InBN₂ [R3m] / GGA-PBE / volume per atom: 10.8 Å³/atom
ZrMoS4 [P-6m2], -0.8% biaxial strain in the (0001) plane / DFT-LDA / volume per atom: 18.5 Å³/atom
β-Si3N4 [P63/m], started as P63/m / vdW-DF / Hill shear modulus: 121.7 GPa / VRH Young's modulus: 308.4 GPa / elastic tensor component C11: 387.5 GPa / elastic tensor component C12: 170.0 GPa / elastic tensor component C13: 89.90 GPa [observed: shear modulus = 120 GPa (β, ceramic, sintered with 2 wt% Al2O3 and 6 wt% Y2O3, over 99.5% dense), Young's modulus = 320 GPa (ceramic, hot-pressed, 0% open porosity), C11 = 433 GPa (single crystal, Brillouin scattering), C12 = 195 GPa (β, single crystal), C13 = 120 GPa (β)]
Ta₂Se₈I [I422], +1.6% biaxial strain in (001), no Poisson relaxation / GGA-PBE / strain energy E_s: 0.815 meV per atom / average in-plane normal stress (+ tensile, − compressive): 0.497 GPa
NbCrS₄ [P6̄m2], biaxial ε_∥ = -1.2%, (0001) plane / rVV10 (remark: doubtful) / density of states N(E) averaged over approximately E_F ± 0.2 eV: 0.455 states/eV per atom / strain energy E_s: 3.872 meV per atom / average in-plane normal stress (+ tensile, − compressive): -2.835 GPa
GaSBr [Pmmn], ε_[010] = -1.2%, uniaxial / SevenNet-0+D3(BJ) (machine-learned potential) / volume per atom: 23.4 Å³/atom
aluminium nitride [P6₃/mmc] / PBEsol+D3 / hole effective mass (harmonic mean over directions): 0.679 m0
ordered Hg₀.₅Zn₀.₅Te [P4̄m2], [001] axis strained by -4.5%, remaining dimensions unchanged / Stillinger-Weber (force field) / strain energy E_s: 13.08 meV per atom / uniaxial stress σ (positive in tension): -3.132 GPa
VZrTiS6, sheet / r2SCAN meta-GGA / electron work function: 6.13 eV
HfAl₂PbO₆ [R32] / GLLB-SC / theoretical direct band gap: 4.735 eV
Ni₆PtFe [P4/mmm], biaxial ε_∥ = +4.5%, (001) plane / GGA-PBEsol / a-axis lattice constant: 3.710 Å / c lattice constant: 6.656 Å / ρ_calc: 10.93 g/cc / average nearest-neighbor distance ⟨d_NN⟩: 2.466 Å / min. Pt–1NN distance: 2.546 Å / longest Pt–neighbour distance in the first coordination sphere: 2.623 Å
lead(II) titanate [P6₃/mmc], cell parameters taken from BaTiO₃ / PET-OMat-S (machine-learned potential) / lowest q = 0 optical phonon frequency ν_opt (minus sign if imaginary): -160.9 1/cm
gallium monosulfide, 2D slab, in-plane ε_xx = ε_yy = +3% / HSE06@PBE / theoretical direct band gap: 2.836 eV
Zr₂MoHfTe₈, 2D slab / GGA-PBE / average nearest-neighbor distance ⟨d_NN⟩: 2.844 Å / separation of the outermost nuclei along the surface normal: 3.703 Å / a-axis lattice constant: 7.740 Å / cell length b: 13.35 Å / mean distance d_avg of the 6 nearest atoms from the Mo site: 2.813 Å
VMnP₂ [Pmn2₁], ε_[100] = -3%, uniaxial / RPBE / density of states N(E) averaged over approximately E_F ± 0.2 eV: 0.803 states/eV per atom
thallium indium sulfide-II [R3̄m] / GGA-PBEsol / volume per atom: 23.4 Å³/atom [observed: volume = 23.39 Å³/atom (diffraction)]
bismuth(III) bromide, 2D slab / HSE06 hybrid DFT / ionization potential: 7.96 eV
Sn₂NiPtZr₂ [R3m] / GGA-PBE / volume per atom: 20.7 Å³/atom
Zr₂SnPbO₆ [P4/mmm] / GGA-PBE (remark: doubtful) / hole effective mass (harmonic mean over directions): 0.440 m0
BaSrNBr [R3m], +1.2% uniaxial strain along [0001] / GGA-PBEsol / avg. transverse strain ε_T: -0.307 %
FePt₃ [Pm3̄m], cell parameters taken from Ni₃Fe / DFT-LDA / net spin moment: 0.38 μ_B/atom [observed: unstrained FePt3 (disordered fcc, Fm-3m): saturation moment per atom = 1 μB (disordered by cold working, low temperature)]
CrB2 [P6/mmm], on the lattice of MoB2 / r2SCAN meta-GGA / theoretical bandgap: 0.00 eV [observed: unstrained CrB2 (P6/mmm): band gap = 0 eV (a metal, no gap)]
Pd₃Pt₄CoSi₈ [Pm], [100] axis strained by +3.6%, remaining dimensions unchanged / r2SCAN meta-GGA / average nearest-neighbor distance ⟨d_NN⟩: 2.398 Å / min. Si–1NN distance: 2.322 Å / longest Si–neighbour distance in the first coordination sphere: 2.875 Å
digold sulfide [Pn3̄m] / AM05 / lowest q = 0 optical phonon frequency ν_opt (minus sign if imaginary): 24.11 1/cm